{"formula": "spinel MnO4Rh2", "xc": "r2SCAN+U", "E_f [eV/atom]": -1.33}
{"formula": "SiICl2", "sg": "P21/c", "xc": "rev-vdW-DF2", "E_f [eV/atom]": -0.93}
{"formula": "SrZn(CO3)2", "sg": "R-3", "xc": "DFT-r2SCAN", "E_f [eV/atom]": -2.00}
{"formula": "Au2Pd7Ta3", "sg": "I4/mmm", "xc": "DFT-r2SCAN", "E_f [eV/atom]": -0.39}
{"formula": "Bi2MgO6Ti", "sg": "R3", "xc": "DFT-r2SCAN", "E_f [eV/atom]": -2.25}
{"formula": "CoFe2", "sg": "I4/mmm", "xc": "DFT-r2SCAN", "E_f [eV/atom]": -0.17}
{"formula": "MnP-type CoP", "experimental value": "formation enthalpy -35 kcal/mol (298 K)", "xc": "DFT-r2SCAN", "E_f [eV/atom]": -0.50}
{"formula": "O6Sc3V", "sg": "R-3", "xc": "r2SCAN+U+rVV10", "E_f [eV/atom]": -3.59}
{"formula": "Ti2Ni-type Hf2Rh", "experimental value": "formation enthalpy -201 kJ/mol (give or take 0.016)", "xc": "DFT-r2SCAN", "E_f [eV/atom]": -0.64}
{"formula": "BiInTi6", "sg": "Pm-3", "xc": "DFT-PBEsol", "E_f [eV/atom]": -0.17}
{"formula": "F8OV2", "sg": "P2/c", "xc": "DFT-HSE06", "E_f [eV/atom]": -2.76}
{"formula": "BaGe3Pd", "sg": "I4mm", "xc": "DFT-r2SCAN", "E_f [eV/atom]": -0.59}